First-principles data

perovskite ScTbO3 was studied in optB88-vdW, where its cell length a equals 5.749 Å, its cell parameter along the b axis equals 7.926 Å and its lattice parameter c equals 5.450 Å. Measurements on ScTbO3 (Pnma) find a = 5.73, b = 7.916, c = 5.464 Å (orthorhombic perovskite, Pnma setting, powder X-ray diffraction, on the paper's own axes).
rocksalt TaC [Fm-3m, cubic] was studied in DFT-PBEsol, where its formation energy from the elements equals -0.7 eV/atom. Experiment gives TaC (Fm-3m) a formation enthalpy of -144.1 kJ/mol (298 K).
K2CuIn3Se6 (potassium copper indium selenide) [C2/c, monoclinic] was studied in B3LYP, where its formation energy from the elements equals -0.9 eV/atom.
Within BEEF-vdW, A15 V3Si is found to have a local spin moment on V of 0.00 Bohr magnetons.